At the DFT (PBEsol) level, SrCO3 (R3m) (-1.5% uniaxial strain along [0001]) (remark: without LO-TO splitting) shows an ω_max(Γ) of 1428 cm⁻¹. Measurements on unstrained SrCO3 (Pnma) find a highest zone-centre phonon of 1546 cm⁻¹ (298 K, Raman spectroscopy).
At the r2SCAN meta-GGA level, CuAg (Pmmn) (remark: without LO-TO splitting) shows an ω_max(Γ) of 203 cm⁻¹.
According to r2SCAN meta-GGA, Si5C3 (R3m) (+2% uniaxial strain along [0001], other dimensions held) (remark: without LO-TO splitting) has an ω_max(Γ) of 784 cm⁻¹.
According to r2SCAN meta-GGA, FrGaO2 (I-42d) (on the lattice of FrInO2) (remark: doubtful; without LO-TO splitting) has an ω_max(Γ) of 682 cm⁻¹.
At the DFT (PBEsol) level, Cd4ZnS2Te3 (R3m) (remark: without LO-TO splitting) shows an ω_max(Γ) of 282 cm⁻¹.
According to PET-OMat-S (machine-learned potential), BaSr2ZrAl2O9 (P-3m1) (-0.5% biaxial strain in the (0001) plane) (remark: without LO-TO splitting) has an ω_max(Γ) of 753 cm⁻¹.
At the MACE-MPA-0 (machine-learned potential) level, NiCu2Sn2 (P-6m2) (+2.4% shear strain between [1-100] and [0001]) (remark: without LO-TO splitting) shows an ω_max(Γ) of 221 cm⁻¹.
At the SevenNet-0 (machine-learned potential) level, Ti3Si4C7 (R3m) (remark: without LO-TO splitting) shows an ω_max(Γ) of 828 cm⁻¹.
According to r2SCAN meta-GGA, Ba3Bi2O5Se (P4/mmm) (remark: without LO-TO splitting) has an ω_max(Γ) of 586 cm⁻¹.
At the DFT (PBEsol) level, BaNiO3 (P6_3mc) (-1.5% uniaxial strain along [11-20]) (remark: without LO-TO splitting) shows an ω_max(Γ) of 642 cm⁻¹.
According to HSE06 hybrid DFT, Hf2AgCu (P4mm) (remark: without LO-TO splitting) has an ω_max(Γ) of 171 cm⁻¹.
At the vdW-DF3-opt1 level, RuLiZn2 (P4/mmm) (remark: without LO-TO splitting) shows an ω_max(Γ) of 400 cm⁻¹.